First-principles data

| formula | space group | system | functional | remark | result | experiment |
|---|---|---|---|---|---|---|
| Nb4Mn | I4/m | +2% (001) biaxial strain | r2SCAN | - | density of states within about 0.2 eV of the Fermi energy 0.866 states/eV per atom; ΔE vs. the undeformed cell 10.64 meV/atom; direction-averaged in-plane stress σip (positive for tension) 4.987 GPa | - |
| NbMoSi4 | C2/m | pressure: 3 GPa | SevenNet-l3i5 (machine-learned potential) | - | softest optical mode frequency at q = 0 (negative if unstable) 164.1 1/cm | - |
| L12 FePd3 | Pm-3m | - | rVV10 | - | net magnetic moment μ 1.1 Bohr magnetons per atom | saturation moment per atom 1.1 μB (magnetic induction) |
| CsRbMg2Cl6 | Fm-3m | - | r2SCAN | - | low-frequency dielectric constant 8 | - |
| NaGeO6I | P312 | -2% (0001) biaxial strain | r2SCAN | - | softest optical mode frequency at q = 0 (negative if unstable) 166.8 1/cm | - |
| Ca2O2BrCl2 | C2/m | - | PBEsol | - | volume per atom 21 Å³ per atom | - |
| Mg2Zn2S3Se | P3m1 | +2% axial strain along [11-20] at fixed cross-section | PBEsol | - | softest optical mode frequency at q = 0 (negative if unstable) 40.71 1/cm; mean high-frequency relative permittivity 5.329; long-wavelength refractive index n∞ averaged over polarisation directions 2.308 | - |
| K2YO6Cl | Fm-3m | - | MACE-MPA-0 (machine-learned potential) | without LO-TO splitting | top zone-centre optical mode 583 1/cm | - |
| La2NiZn | Amm2 | +1.5% biaxial strain in the (001) plane | HSE06 | without LO-TO splitting | top zone-centre optical mode 169 1/cm | - |
| K2Sr2AsP | P-4m2 | constrained to the K2Ba2AsP lattice | PBEsol | doubtful | low-frequency dielectric constant 11 | - |
| cadmium diarsenide (CdAs2) | I4122 | - | r2SCAN | - | Voigt–Reuss–Hill shear modulus 22.02 GPa; Young's modulus (Voigt–Reuss–Hill average) 56.78 GPa; elastic stiffness constant C11 52.91 GPa; elastic stiffness constant C12 38.94 GPa; elastic stiffness constant C13 34.35 GPa; elastic stiffness constant C33 92.55 GPa | - |
| 8H-silicon carbide | - | - | GFN1-xTB (tight binding) | - | volume per atom 11 Å³ per atom | volume 10.34 Å³/atom (8-layer polytype, diffraction) |